WC predicts that manganese(II) sulfide in P6₃/mmc (remark: doubtful) has a density of states N(E) averaged over approximately EF ± 0.2 eV of 0.080 states/eV per atom.

rev-vdW-DF2 gives Sc₂Ge₂Te₅ in P3̄m1 (P3̄m1 configuration, 43% heteroatomic pairs) (remark: doubtful) a density of states N(E) averaged over approximately EF ± 0.4 eV of 0.202 states/eV per atom.

GFN1-xTB (tight binding) predicts that SnSiGe2 in Fmm2 (+3% biaxial strain in the (001) plane, other dimensions held) has an E_strain of 21.39 meV/atom and a mean in-plane stress σ∥ (positive = tensile) of 3.930 GPa.

vdW-DF-cx predicts that CoPtPdNi in Pmmm has a V/N of 12.9 A^3/atom.

LAK gives PtFe₃ in P4/mmm (constrained to the MnFe₃ lattice) a density of states N(E) averaged over approximately EF ± 0.2 eV of 0.579 states/eV per atom, a mean Fermi velocity ⟨vF⟩ of 3.777 10⁵ m/s, a spin polarization ratio near the Fermi energy of -62.81 % and a highest spin magnetic moment among all atomic sites of 2.966 μ_B. In experiments on unstrained PtFe3 (ordered fcc, Pm-3m), the ordered moment is 2.7 μB (for Fe).

DFT-PBE predicts that ordered Mg₀.₇₅Zn₀.₂₅O in Cmmm ([100] axis strained uniaxially by +1.5%) has a lattice constant a of 6.126 Å, a b-axis length of 8.482 Å, a cell length c of 3.023 Å, a theoretical density of 4.278 g cm⁻³, a ⟨dNN⟩ of 2.116 Å and a minimum distance from Zn to its nearest neighbors of 2.139 Å.

PET-OMAD-S (machine-learned potential) predicts that Ba₂BiTaO₆ in I4/m ([001] axis strained uniaxially by +2.4%) has an E_strain of 5.558 meV/atom and an applied uniaxial stress (σ > 0 for tension) of 4.610 GPa.

DFT-PBE gives ZnTi₂P₂Cl₂ in Cm a density of states N(E) averaged over approximately EF ± 0.2 eV of 0.655 states/eV per atom.

DFT-PBEsol gives PbHfO₂S in P4/mmm (under 12 GPa pressure) a V/N of 15.7 A^3/atom.

TASK gives K₂CuLaCl₆ in Fm3̄m a computed minimum direct band gap of 2.676 eV.

DFT-PBE gives Pd₃HgCd₃Sn in Pm a density of states N(E) averaged over approximately EF ± 0.2 eV of 0.331 states/eV per atom.

DFT-PBE gives CaPb₃ in Pm3̄m a V/N of 30.6 A^3/atom. Measurements on CaPb3 (Pm-3m) find a volume of 29.25 Å³/atom (diffraction).

DFT-PBEsol predicts that YInGa₄N₆ in Cm has a V/N of 12.8 A^3/atom.

PET-OMAD-S+D3(BJ) (machine-learned potential) gives ordered Sn₀.₇₅Si₀.₂₅S₀.₅Se₁.₅ in P3̄m1 a V/N of 21.9 A^3/atom.

DFT (LDA) gives ordered In₀.₄Al₀.₆N in R3̄m (+2.4% biaxial strain in (0001), no Poisson relaxation) a computed minimum direct band gap of 1.842 eV.

DFT-r2SCAN predicts that HgCdSeTe in Pmm2 (-4.5% biaxial strain in the (010) plane) (remark: doubtful: the gap is so narrow that the bands may be crossed or inverted) has a computed energy gap of 0.09 eV.

DFT-PBE gives ordered PbSe₀.₂Te₀.₈ in C2/m a heat of formation of -0.44 eV/atom.

DFT-PBEsol gives B2 FeTi a mean Fermi velocity ⟨vF⟩ of 4.230 10⁵ m/s.

MS2 gives In3GaP4 in Amm2 (remark: doubtful: it includes the strain energy of another functional's geometry) a heat of formation of -0.24 eV/atom.

DFT-r2SCAN predicts that NbPt₃ in Pm3̄m has a lowest Γ-point phonon frequency excluding acoustic modes (imaginary reported as negative) of 101.3 cm⁻¹.

DFT-PBEsol gives Mo2WSe9 in P-3m1 a theoretical density of 5.149 g cm⁻³, a ⟨dNN⟩ of 2.434 Å, a lattice constant a of 6.909 Å, a cell length c of 8.477 Å and a ⟨d⟩ from the Se site to its 2 NNs of 2.444 Å.

PET-OMat-S (machine-learned potential) gives Li₂Sr₆SbAsO₁₂ in R3̄ ((112̄0) plane strained biaxially by +0.8%) a V/N of 14.2 A^3/atom.

DFT-r2SCAN predicts that gamma-titanium monohydride in P4₂/mmc has a lattice constant a of 2.950 Å, a cell length c of 4.563 Å, a theoretical density of 4.088 g cm⁻³, a ⟨dNN⟩ of 1.865 Å, a minimum distance from Ti to its nearest neighbors of 1.865 Å and a maximum distance from Ti to its first-shell neighbors of 1.865 Å.

HSE06@PBE gives a 2D sheet of ordered SnS₀.₇₅Se₀.₂₅ (biaxial strain ε∥ = +0.75%) a computed energy gap of 1.27 eV.

DFT-PBEsol predicts that Pb2MoO5 in C2/m (+1% uniaxial strain along [100]) has a V/N of 17.2 A^3/atom. In the lab, unstrained Pb2MoO5 (C2/m) shows a volume of 16.98 Å³/atom (diffraction).

DFT-PBE gives CeMgBiSb in P4/nmm a V/N of 28.4 A^3/atom.

MACE-MPA-0 (machine-learned potential) gives ScAlO3 in C2/m a lowest Γ-point phonon frequency excluding acoustic modes (imaginary reported as negative) of 102.3 cm⁻¹.

DFT-PBE predicts that Ru₂CoNiSi₈ in P2/m has a V/N of 14.1 A^3/atom.

rigid-ion Morse (force field) gives Zr₂TiSiO₈ in I4̄m2 a compression modulus of 231 GPa.

DFT-PBEsol gives HfSiC2 in P3m1 (remark: doubtful) a direction-averaged hole mass mh (harmonic mean) of 1.297 m0.

DFT (LDA) predicts that FeCo₂Ni in P4/mmm ([100] axis strained uniaxially by +2%) (remark: doubtful) has a density of states N(E) averaged over approximately EF ± 0.2 eV of 1.078 states/eV per atom.

DFT (LDA) gives V2Nb2MoC5 in R-3m a density of states N(E) averaged over approximately EF ± 0.2 eV of 0.506 states/eV per atom.